Simulation summary

formula  space group  system  method  remark  result  experimental value
In2NSe  #166  -  PBE  -  formation energy 0.1 eV per atom  -
Mo2SeS3  -  sheet  LDA  without LO-TO splitting  highest zone-center phonon 461 cm⁻¹  -
rocksalt GaN  #225  -  HSEsol  -  calculated smallest direct gap 3.569 eV  GaN (wurtzite, P63mc): band gap 3.4 eV (at Γ)
ordered GeSSe0.5Te0.5  #156  -  LDA  -  density of states within about 0.2 eV of the Fermi level 0.422 states/eV per atom  -
Zn2Si  Fd-3m  -  PBE  doubtful: it includes the strain energy of another functional's geometry  formation energy 0.4 eV per atom  -
RuCo11  #25  under biaxial strain of -1% in the (001) plane  r2SCAN  -  density of states within about 0.4 eV of the Fermi level 0.871 states/eV per atom; spin polarisation near the Fermi level -59.70 %; largest spin moment on one atom 1.955 μB  -
Cs2CdSnBr2Cl4  I4/mmm  -  HSE06@PBE  -  calculated band gap 2.2 eV  -
HfTaC2  #166  -  PET-OMat-S (machine-learned potential)  -  volume 12 Å³ per atom  -
ordered WSe1.5Te0.5  -  atomically thin sheet  r2SCAN  doubtful  ionization energy 5.0 eV  -
Ta3As5  #47  at a pressure of 4 GPa  PBEsol  -  density of states within about 0.2 eV of the Fermi level 0.537 states/eV per atom  -
CoPd2Au2Cu  #6  under biaxial strain of -2% in the (001) plane  PBE  -  magnetic moment 0.4 μB per atom  -
TiTaAl6  #65  under biaxial strain of -1% in the (001) plane  PBEsol  -  longest distance from Ti to its first shell of neighbours 2.843 Å; strain normal to the (001) plane 0.250 %  -
fluorite-type SnO2  -  same cell size and shape as ZrO2  rigid-ion Morse (force field)  without LO-TO splitting  highest zone-center phonon 649 cm⁻¹  unstrained SnO2 (rutile, P42/mnm): highest zone-centre phonon 779.5 cm⁻¹ (powder, 80 K, Raman spectroscopy)
HoFeGa  #62  -  PBE  -  formation energy -0.3 eV per atom  -
cubic BaSnO3  Pm-3m  on the lattice of PbSnO3  GW (G₀W₀@PBE)  -  calculated band gap 2.1 eV  unstrained BaSnO3 (perovskite, Pm-3m): band gap 3.1 eV
FeCoPtNi  Pmmm  -  EAM (force field)  -  volume 12 Å³ per atom  -
24R-SiC  R3m  +1.2% biaxial strain in the (0001) plane  LDA  -  volume 10 Å³ per atom  unstrained SiC (24-layer polytype, R3m): volume 10.37 Å³/atom (diffraction)
ordered Ga0.8Al0.2P0.2Sb0.8  #8  -  PW91  doubtful: it includes the strain energy of another functional's geometry  formation energy -0.2 eV per atom  -
W3AlC2  #194  under biaxial strain of +0.75% in the (0001) plane  PBE  -  density of states within about 0.4 eV of the Fermi level 0.605 states/eV per atom  -
BiSbTe3  #8  -  PBE+D3(BJ)  -  density 7.281 g/cm³; mean distance to the nearest neighbour 3.044 Å; lattice constant a 14.99 Å; lattice constant b 8.660 Å; lattice constant c 11.21 Å; β of the conventional cell 116.5 °  -
Ga2Al2PAs3  P-4m2  -1% biaxial strain in the (001) plane  PBEsol  -  electron effective mass 0.32 electron masses  -
NiAg3  #58  same cell size and shape as PdAg3  PBE  doubtful  density of states within about 0.2 eV of the Fermi level 0.654 states/eV per atom  -
ordered Ga1.5Al0.5BN3  #8  -  LAK  -  volume 10 Å³ per atom  -
PtPdSi2  #26  under uniaxial strain of -2% in the [001] direction  PET-MAD-S 1.6 (machine-learned potential)  -  volume 15 Å³ per atom  -